Na2MnSnS4 in I-4, +1% biaxial strain in the (001) plane; HSE06 hybrid DFT; average volume per atom 26 A^3/atom
monoclinic Ba6SSe3Te2 in C2/m; r2SCAN+SOC; average volume per atom 39 A^3/atom
rhombohedral NaInSe2 in R3m; DFT-LDA; average volume per atom 23 A^3/atom [measured: NaInSe2 (R-3m): volume = 23.79 Å³/atom (diffraction)]
tetragonal Ta2W2Mo in I4mm, uniaxial strain ε = +1% along [100]; SevenNet-l3i5 (machine-learned potential); average volume per atom 17 A^3/atom
La4SnGe3 in Cm; PET-OMat-S (machine-learned potential); average volume per atom 29 A^3/atom
tetragonal BaAl2Te4 in I422; PET-OMAD-S (machine-learned potential); average volume per atom 34 A^3/atom [measured: BaAl2Te4 (P4/nbm): volume = 34.77 Å³/atom (diffraction)]
tetragonal YPd5Si in P4/mmm; r2SCAN meta-GGA; average volume per atom 16 A^3/atom
monoclinic BaPbHgO2Br2 in Cm; SevenNet-l3i5 (machine-learned potential); average volume per atom 27 A^3/atom
delafossite copper aluminum oxide in R-3m; r2SCAN+rVV10; average volume per atom 10 A^3/atom [measured: volume = 10.04 Å³/atom (diffraction)]
PbS2 in P63mc; rev-vdW-DF2 (remark: doubtful: it relaxed to a cell whose proportions differ from the given one's by over 8%); average volume per atom 24 A^3/atom
orthorhombic HfGe3Zr4N2 in Fmmm; MS-B86bl; average volume per atom 18 A^3/atom
wurtzite beryllium telluride in P63mc, at p = 2 GPa; DFT (PBEsol); average volume per atom 21 A^3/atom